8H-carborundum [P63mc], +1.6% biaxial strain in the (0001) plane by PBE+D3(BJ) -> theoretical energy band gap 1.71 eV; vs lab value: unstrained SiC (8-layer polytype, P63mc): band gap 2.8 eV (optical)
orthorhombic SnSiO4 [Pmmm], at 5 GPa by GGA-PBE -> unit cell dimension a 2.961 Å, unit-cell parameter b 6.371 Å, c lattice constant 6.484 Å, density 5.723 g/cm³, avg. NN distance rNN 1.881 Å, distance from tin to the closest atom in its first coordination shell 1.952 Å
tetragonal BiCuSeO [P4/nmm], at 2.5 GPa by GGA-PBEsol (remark: without LO-TO splitting) -> highest Γ-point phonon frequency 428 1/cm
tetragonal LaBi2O4Cl [P4/mmm], +1.5% shear strain between [110] and [001] by PET-OMat-S (machine-learned potential) -> E_strain 0.062 meV/atom, shear stress 0.071 GPa
orthorhombic WMo2Al [Ama2] by r²SCAN -> near-Fermi-level density of states (DOS, window half-width ≈ 0.2 eV) 0.427 states/eV per atom
In5AgTe3 [P-62m] by r²SCAN -> cell volume per atom 30.2 Å3/atom
cubic spinel zinc orthogermanate [Fd-3m] by SevenNet-0+D3(BJ) (machine-learned potential) -> ΔHf -1.59 eV atom⁻¹
RbMgF3 [Pm-3m] by CHGNet 0.3.0 (machine-learned potential) -> cell volume per atom 14.2 Å3/atom